First-principles data

When WMn2Be [Fm-3m] is calculated with DFT-PBEsol, the volume is 11 Å³/atom.
We ran DFT (r2SCAN) on LiCuP2O6 [C2/c] and found that its volume is 11 Å³/atom.
When Ba5BiI5 [C2/m] is calculated with r2SCAN+rVV10, the volume is 46 Å³/atom.
When AgTaO3 [R-3c] is calculated with r2SCAN+U, the volume is 12 Å³/atom. When AgTaO3 (R3c) is measured, the volume is 12.10 Å³/atom (diffraction).
When CdIn3Ge3SbO14 [R-3m] is calculated with HSEsol, the volume is 11 Å³/atom.
When orthorhombic CsPbCl3 [Pnma] is calculated with r2SCAN+rVV10, the volume is 35 Å³/atom. As measured, CsPbCl3 (Pm-3m) has a volume of 35.22 Å³/atom (diffraction).
We ran r2SCAN+rVV10 on AgAuScInO4 [R3m] and found that its volume is 14 Å³/atom.
We ran r2SCAN+rVV10 on La2Te3 [Fddd] and found that its volume is 41 Å³/atom.
We ran vdW-DF-cx on BiPdTe [P3m1] and found that its volume is 25 Å³/atom.
We ran r2SCAN+U+rVV10 on ThTe2 [P-3m1] and found that its volume is 40 Å³/atom.
When Ca6Mg7Pt16 [Fm-3m] is calculated with DFT (r2SCAN), the volume is 18 Å³/atom.
When TiFeCo2 [Fm-3m] is calculated with DFT (r2SCAN), the volume is 12 Å³/atom.
When Lu2TiO5 [Cmcm] is calculated with DFT (r2SCAN), the volume is 14 Å³/atom.
We ran DFT (r2SCAN) on perovskite DyGaO3 and found that its volume is 11 Å³/atom.
We ran DFT (r2SCAN) on Mg2ZnTe3O12 [P-31m] and found that its volume is 11 Å³/atom.
We ran DFT (r2SCAN) on Ga2Al7 [P-3m1] and found that its volume is 16 Å³/atom.
We ran DFT-PBEsol on TiRuO3 [R-3] and found that its volume is 10 Å³/atom.
When Rb2Ba3Mo3Re2O20 [I-4] is calculated with DFT (r2SCAN), the volume is 18 Å³/atom.
We ran DFT (r2SCAN) on Y6ThIr6 [I4mm] and found that its volume is 22 Å³/atom.
We ran DFT (r2SCAN) on YSiTe3 [R-3] and found that its volume is 35 Å³/atom.
When MnRu2Ga3 [P4/nmm] is calculated with DFT (r2SCAN), the volume is 14 Å³/atom.
When MoAs2Te2 [P3m1] is calculated with r2SCAN+rVV10, the volume is 26 Å³/atom.
When Ta2MoBAs [Cmcm] is calculated with r2SCAN+rVV10, the volume is 15 Å³/atom.
We ran r2SCAN+rVV10 on RbPa3O8 [R-3m] and found that its volume is 15 Å³/atom.